| Compound | Symmetry | System | Functional | Remark | top zone-centre optical mode [cm⁻¹] | observed |
|---|---|---|---|---|---|---|
| SrCuOS | Pmmm | - | SevenNet-0 (machine-learned potential) | without LO-TO splitting | 382 | - |
| InAl₃N₄ | P3m1 | - | r2SCAN+D3(BJ)-ATM | without LO-TO splitting | 840 | - |
| LiOH | P4/nmm | -1.6% uniaxial strain along [110] | r2SCAN+D3(BJ) | without LO-TO splitting | 3858 | unstrained LiOH (P4/nmm): highest zone-centre phonon = 3678 cm⁻¹ (powder, infrared absorption) |
| VMoN2 | Pmm2 | - | MACE-MPA-0 (machine-learned potential) | without LO-TO splitting | 500 | - |
| GaB₂AsSb₂ | Imm2 | - | PET-OMat-S (machine-learned potential) | without LO-TO splitting | 593 | - |
| NiSi₂ | Fm-3m | -1.5% biaxial strain in the (001) plane | PET-MAD-S 1.6 (machine-learned potential) | without LO-TO splitting | 354 | - |
| Ga3PNSb | Imm2 | - | PET-OMat-S (machine-learned potential) | without LO-TO splitting | 416 | - |
| elpasolite K₂NaAlF₆ | - | +1% biaxial strain in the (111) plane | r²SCAN | without LO-TO splitting | 585 | unstrained K2NaAlF6 (Fm-3m): highest zone-centre phonon = 590 cm⁻¹ (infrared band) |